Computed values

Task: estimate the N12 result for LaAuSb [P63mc] (remark: doubtful: it relaxed to a cell whose proportions differ from the given one's by over 8%).
Answer: enthalpy of formation -0.90 eV atom⁻¹

Q: What does HSE06+BSE give for Sr2LuPO6 [#225] (remark: doubtful)?
A: The ground-state direct-exciton binding energy is 0.971 eV, the E_X (lowest bright state) is 5.880 eV and the 589 nm refractive index with excitonic contributions included is 1.984.

Task: estimate the LDA (VWN) result for Nb2Mo [#123].
Answer: density of electronic states g(E) within roughly 0.4 eV on either side of the Fermi level 0.964 states/eV per atom

Q: What does HSE06 hybrid DFT give for Ag2CuSnS4 [#42]?
A: The enthalpy of formation is -0.25 eV atom⁻¹.

Task: estimate the r2SCAN+D3(BJ)-ATM result for ZrSn2S3Se3 [#156] (+0.5% biaxial strain in the (0001) plane).
Answer: energy difference ΔE with respect to the unstrained lattice 0.570 meV/atom and average in-plane stress (σ_xx + σ_yy)/2 (tensile > 0) 0.730 GPa

Task: estimate the HSE06 hybrid DFT result for Rb4HClBr2 [P2/m].
Answer: θ_D^el 151.9 K

Q: What does r2SCAN meta-GGA give for MgCdSi2Sb2As2 [#5]?
A: The m_e* is 0.12 m_0.

As measured, unstrained CdF2 (Fm-3m) has a volume of 13.03 Å³/atom (diffraction).
Q: What does rev-vdW-DF2 give for cubic CdF2 (-0.75% uniaxial strain along [111])?
A: The cell volume per atom is 13.3 Å³/atom.

Experimentally, Si3N4 (P63/m) has a volume of 10.39 Å³/atom (150 K, diffraction).
Q: What does PET-OMAD-S (machine-learned potential) give for γ-Si3N4 [Fd-3m]?
A: The cell volume per atom is 8.3 Å³/atom.

Task: estimate the DFT (PBEsol) result for Mg3ZnSe4 [#8].
Answer: hole effective mass (harmonic mean over directions) 0.435 m_0, arithmetic mean of the Voigt and Reuss shear moduli 16.57 GPa, Hill-averaged Young's modulus 44.83 GPa, ω_max(Γ) of the simulation cell 317.2 1/cm, isotropic Poisson ratio (VRH) 0.353 and speed of sound (longitudinal, polycrystalline) 4.416 km s⁻¹

Q: What does SG4 give for Rb2HgBi [#63]?
A: The density of electronic states g(E) within roughly 0.2 eV on either side of the Fermi level is 0.587 states/eV per atom.

Q: What does r2SCAN meta-GGA give for MgAgAuGeS4 [#82]?
A: The density is 4.967 g/cc, the avg. NN distance r_NN is 2.337 Å, the a is 5.714 Å, the unit cell dimension c is 10.85 Å, the mean nearest-neighbour (NN) distance of silver for a coordination number of 4 is 2.570 Å and the mean nearest-neighbour (NN) distance of gold for a coordination number of 4 is 2.505 Å.

Task: estimate the DSH result for AgAlSnS4 [#82] (on the lattice of AgAlSnSe4).
Answer: computed direct band gap 3.251 eV

Q: What does TM give for Rb2K2BeAsP [#160]?
A: The cell volume per atom is 34.4 Å³/atom.

Task: estimate the DFT (PBEsol) result for Sc4CS3 [#139].
Answer: ρ(300 K) 27.1 uOhm cm

Task: estimate the HSEsol result for CuBC4N4 [#215] (-4.5% uniaxial strain along [001], other dimensions held).
Answer: computed E_gap 4.89 eV

Q: What does DFT (PBEsol) give for CrC [#225] (-1.6% biaxial strain in the (110) plane)?
A: The net spin moment is 0.26 Bohr magnetons per atom.

Experiment gives KSnSb (P63mc) an optical gap of 0.54 eV (from a Tauc plot for an indirect gap, at an unstated temperature, by diffuse reflectance).
Task: estimate the M06-SX result for KSnSb [P3m1].
Answer: computed E_gap 0.69 eV

Task: estimate the revM06 result for Sr3ZnN2O [#123].
Answer: cell volume per atom 18.7 Å³/atom

Task: estimate the rVV10 result for TiPtSSe3 [#156].
Answer: density of electronic states g(E) within roughly 0.2 eV on either side of the Fermi level 0.264 states/eV per atom, arithmetic mean of the Voigt and Reuss shear moduli 26.11 GPa, Hill-averaged Young's modulus 65.48 GPa, elastic constant C11 130.9 GPa, elastic constant C12 39.11 GPa and elastic constant C13 23.80 GPa

Task: estimate the HSE06 hybrid DFT result for CaYIr4 [#216].
Answer: enthalpy of formation -0.68 eV atom⁻¹

Q: What does HSE06 hybrid DFT give for CsCdBi [#129]?
A: The cell volume per atom is 39.5 Å³/atom.

Task: estimate the GAM result for MgZnSn2Sb4 [#82] (at 4.5 GPa).
Answer: cell volume per atom 32.2 Å³/atom

Q: What does HSE06 hybrid DFT give for Sn5SSeTe3 [#8]?
A: The cell volume per atom is 30.3 Å³/atom.